Calculated properties

formula & space group & case & method & computed E$_g$^dir [eV] & experimental value \\
\hline
orthorhombic As1 Au1 K2 & Cmcm, #63 & - & DFT-HSE06 & 1.58 & - \\
monoclinic Cl1 N1 O2 & P2$_1$, #4 & - & DFT-HSE06 & 4.76 & - \\
Li3BiSe3 & R3c & - & DFT-HSE06 & 3.16 & - \\
orthorhombic Cu1 P3 Si2 & Imm2, #44 & - & DFT-HSE06 & 0.27 & - \\
monoclinic Te3 Tl2 & C2/c, #15 & - & DFT-HSE06 & 1.10 & band gap 0.68 eV \\
monoclinic Ba2 Br2 F4 O2 U1 & C2/m, #12 & - & DFT-HSE06 & 2.05 & - \\
monoclinic O2 Te1 & P2$_1$, #4 & spin-paired calculation & r²SCAN+rVV10 & 3.94 & O2 Te1 (alpha-O2 Te1 (paratellurite), P41212): smallest direct gap 3.79 eV (powder, diffuse reflectance spectroscopy) \\
trigonal As2 Li3 Sc1 & P$\bar{3}$m1, #164 & - & DFT-HSE06 & 1.35 & - \\